DFT results

Calculations on TiTaGe2Si2 (#22) (strained +4.5% in shear between [010] and [001]) with TPSS yield a density of states within about 0.2 eV of the Fermi level of 0.276 states/eV per atom, an energy relative to the unstrained cell of 8.428 meV/atom and a shear stress of 3.997 GPa.

With PBE, we obtain for CSi3O8 (#65) a density of 3.995 g/cm³, a mean distance to the nearest neighbour of 1.689 Å, a lattice constant a of 5.973 Å, a lattice constant b of 6.029 Å, a lattice constant c of 5.176 Å and a mean distance from the C site to its 6 nearest neighbours of 1.704 Å.

Calculations on Hf5CN4 (#12) with PET-MAD-S 1.6 (machine-learned potential) (remark: without LO-TO splitting) yield a highest zone-center phonon of 609 cm-1.

Calculations on Nb3W4Mo (Cmm2) (-1% biaxial strain in the (001) plane) with PBE yield a longest distance from W to its first shell of neighbours of 3.237 Å and a strain normal to the (001) plane of 1.015 %.

With GFN1-xTB (tight binding), we obtain for open-framework Si (Si24) (at 4 GPa) (remark: doubtful) an electron effective mass of 0.37 m_e. As measured, Si (Fd-3m) at ambient pressure has an electron mass of 0.26 mₑ (a conductivity mass).

Calculations on GeVCSn (#156) with PBEsol yield a density of states within about 0.2 eV of the Fermi level of 0.665 states/eV per atom, a mean Fermi velocity of 2.715 10⁵ m/s, a spin polarisation near the Fermi level of -20.04 % and a largest spin moment on one atom of 1.049 μB.

Calculations on Cs2SrV4O12 (#123) (at 3 GPa) with PBEsol yield a change in volume of -4.858 %.

Calculations on Na2TaBiO6 (#123) (+2% [100] uniaxial strain) with PBEsol yield a volume of 14 Å³/atom.

With PBE, we obtain for ZrTiO4 (I-4m2) (-1% biaxial strain in the (001) plane) (remark: without LO-TO splitting) a highest zone-center phonon of 662 cm-1. Measurements on unstrained ZrTiO4 (alloy, Pbcn) find a highest zone-centre phonon of 799 cm⁻¹ (Raman spectroscopy).

Calculations on GeSnSTe (#123) with MACE-MPA-0 (machine-learned potential) yield a volume of 26 Å³/atom.

With LDA, we obtain for In4YAl3N8 (#8) a calculated band gap of 0.9 eV.

Calculations on rock-salt NaCl (Fm-3m) with r2SCAN yield a volume of 22 Å³/atom. As measured, NaCl (Fm-3m) has a volume of 22.42 Å³/atom (295 K, diffraction).